Simulation summary

Formula  Space group  System  Method  Remark  V/N [Å³/atom]  observed
Pt3Fe  C2/m  -  PBE  -  15  Pt3Fe (Pm-3m): volume 14.42 Å³/atom (diffraction)
YZn5  P6/mmm  -  PBEsol  -  16  volume 17.00 Å³/atom (diffraction)
In2PAs  P-4m2  -  LDA  -  26  -
wurtzite AlAs  -  -  MACE-MPA-0 (machine-learned potential)  -  24  AlAs (F-43m): volume 22.67 Å³/atom (diffraction)
CuPt-ordered InGaP2  R3m  at 4.5 GPa  WC  -  22  -
Zr2O3S  Pmm2  -1% biaxial strain in the (001) plane  PBE  -  17  -
SrZr3O6  R32  P = 5 GPa  PBEsol  -  13  -
Al4Se3S  P3m1  -0.8% biaxial strain in the (0001) plane  PBEsol+D3(BJ)  -  23  -
Zr2CN  P4/mmm  -  MACE-MPA-0 (machine-learned potential)  -  13  -
W2Mo2Se3Te5  Pm  uniaxial strain ε = +1% along [010]  r2SCAN+rVV10  -  24  -
PbSe  Cmcm  uniaxial strain ε = -1.2% along [100]  GFN1-xTB (tight binding)  doubtful: it relaxed to a cell whose proportions differ from the given one's by over 8%  26  unstrained PbSe (Fm-3m): volume 28.67 Å³/atom (298 K, diffraction)
Al4P3N  P-43m  -  PET-OMAD-S (machine-learned potential)  -  17  -